Simulation summary

- HfZrTiS2Se4 (space group Cm): rev-vdW-DF2 ΔE$_f$ -1.43 eV atom⁻¹
- ordered AgGe$_{0.5}$Si$_{0.5}$S$_2$ (space group Fmm2, orthorhombic): hybrid DFT (HSE06) calculated VBM–CBM gap 2.10 eV
- K$_2$NaBr$_3$ (space group Immm, orthorhombic): hybrid DFT (HSE06) ΔE$_f$ -1.85 eV atom⁻¹
- C40 CrSi2 (space group P6222), -1.5% biaxial strain in the (0001) plane: DFT (r2SCAN) elastic strain energy 8.003 meV per atom, average in-plane stress (tensile positive) -7.633 GPa
- Mo$_3$C$_2$ (space group R$\bar{3}$c, rhombohedral): hybrid DFT (HSE06) calculated VBM–CBM gap 0.00 eV; vs observed: Mo3C2 (phase not stated): band gap = 0 eV (metallic, no gap)
- PdGa$_2$F$_6$ (space group Fm$\bar{3}$m, cubic): DFT-PBEsol (remark: doubtful) mean high-frequency relative permittivity 3.548, directionally averaged long-wavelength refractive index 1.883
- AuGaS$_2$ (space group R$\bar{3}$m, rhombohedral), keeping the AuAlS$_2$ lattice: WC calculated VBM–CBM gap 0.50 eV
- CdNiC$_2$O$_6$ (space group R$\bar{3}$, rhombohedral), -2% equibiaxial strain in (0001): r2SCAN+rVV10 volume 9.9 Å³ per atom
- NiCuSb$_2$ (space group P$\bar{3}$m1, trigonal), +1% equibiaxial strain in (11$\bar{2}$0): rev-vdW-DF2 mean density of states in a window of roughly ±0.2 eV centred on E$_F$ 0.414 states/eV per atom, Fermi velocity averaged over the Fermi surface 6.893 10⁵ m/s, elastic strain energy 1.600 meV per atom, average in-plane stress (tensile positive) 1.278 GPa
- CsTl$_2$I$_3$ (space group P$\bar{3}$m1, trigonal): DFT (r2SCAN) hole effective mass (harmonic mean over directions) 1.229 m_0
- Ti$_3$MoC$_2$N$_2$ (space group P4mm, tetragonal): PET-OMAD-S (machine-learned potential) volume 9.7 Å³ per atom
- MgScCu$_2$ (space group P6$_3$/mmc, hexagonal): DFT (r2SCAN) ρ$_{ph}$(300 K) in the ab plane 23.11 μΩ-cm, phonon-induced electrical resistivity in the c direction at 300 K 17.13 μΩ-cm, electron-phonon coupling constant λ 0.388, electronic MFP λ$_e$ (T = 300 K) 5.854 nm
- FeGa$_3$ (space group P4$_2$/mnm, tetragonal): DFT (r2SCAN) volume 15.5 Å³ per atom; vs observed: volume = 16.12 Å³/atom (diffraction)
- ordered ZrTa$_{0.5}$Nb$_{0.5}$O$_4$F (space group P2, monoclinic), +0.75% equibiaxial strain in (001): hybrid DFT (HSE06) lowest zone-centre optic mode frequency (negative when imaginary) 101.1 cm⁻¹
- D022 TaNi$_3$, -2.4% equibiaxial strain in (001): BEEF-vdW mean density of states in a window of roughly ±0.2 eV centred on E$_F$ 0.378 states/eV per atom, Fermi velocity averaged over the Fermi surface 4.372 10⁵ m/s, elastic strain energy 16.44 meV per atom, average in-plane stress (tensile positive) -9.054 GPa
- ordered Ta$_3$Te$_{1.5}$S$_{0.5}$ (space group Amm2, orthorhombic), under uniaxial strain of -3% in the [010] direction, other dimensions fixed: HISS+SOC calculated VBM–CBM gap 0.00 eV
- ThCdNAs (space group R$\bar{3}$m, rhombohedral), uniaxially strained by -0.75% along [11$\bar{2}$0]: hybrid DFT (HSE06) lattice parameter c 33.00 Å, density ρ 8.668 g cm⁻³, mean nearest-neighbour distance 2.446 Å, minimum first-shell coordination distance d$_{min}$ of Th 2.284 Å, distance from Th to its farthest first-shell neighbor 2.477 Å, mean lateral strain ε$_{lat}$ 0.219 %
- Nb2WB6 (space group R-3m): rMS-RPBEl volume 9.1 Å³ per atom
- BaSr3Zn2 (space group P4mm), +2% uniaxial strain along [001]: DFT-PBEsol lowest zone-centre optic mode frequency (negative when imaginary) 30.39 cm⁻¹
- ordered Hg$_{0.2}$Zn$_{0.8}$Te (space group I$\bar{4}$m2, tetragonal), sheared by +2.4% between the [100] and [001] axes: PET-OMat-S (machine-learned potential) lowest zone-centre optic mode frequency (negative when imaginary) 26.59 cm⁻¹
- C49 TiSi$_2$: r2SCAN+rVV10 volume 14.1 Å³ per atom; vs observed: TiSi2 (Fddd): volume = 14.14 Å³/atom (diffraction)
- Ta5W (space group P4/mmm): r2SCAN+SOC mean density of states in a window of roughly ±0.2 eV centred on E$_F$ 1.123 states/eV per atom
- PbCl$_2$ (space group Fm$\bar{3}$m, cubic): RPA@r2SCAN (remark: doubtful: it includes the strain energy of another functional's geometry) ΔE$_f$ -1.33 eV atom⁻¹; vs observed: PbCl2 (C23, Pnma): formation enthalpy = -359.1 kJ/mol (298 K)
- ZrSSe (space group P$\bar{3}$m1, trigonal): r2SCAN+D3(BJ) volume 24.1 Å³ per atom
- VIr2Zn (space group P4/mmm): TM ΔE$_f$ -0.40 eV atom⁻¹
- CsSrAs (space group P4/nmm, tetragonal): BEEF-vdW hole effective mass (harmonic mean over directions) 1.082 m_0, isotropic shear modulus μ (Hill approximation) 7.61 GPa, Young's modulus (Voigt–Reuss–Hill average) 19.74 GPa, second-order elastic constant C$_{11}$ 33.07 GPa, second-order elastic constant C$_{12}$ 4.56 GPa
- Sc2AgIn (space group P4/mmm), at 1 GPa: revTPSS mean density of states in a window of roughly ±0.2 eV centred on E$_F$ 0.854 states/eV per atom, Fermi velocity averaged over the Fermi surface 2.961 10⁵ m/s
- ZrMoTiTe$_6$ (space group R3, rhombohedral): DFT (LDA) magnetic moment per atom 0.00 μB/atom
- Sc$_3$RuRh$_2$ (space group P$\bar{3}$m1, trigonal): DFT-PBEsol K$_0$ 156 GPa
- L10 AuCu (space group P4/mmm), +1% uniaxial strain along [100]: hybrid DFT (HSE06) (remark: doubtful) elastic strain energy 0.860 meV per atom
- GeTiO$_3$ (space group R$\bar{3}$, rhombohedral): DD-r2SCANH calculated VBM–CBM gap 2.33 eV
- V4AuC2S (space group P-6m2): DFT (r2SCAN) lattice parameter a 3.042 Å, lattice parameter c 11.79 Å, density ρ 8.030 g cm⁻³, mean nearest-neighbour distance 2.171 Å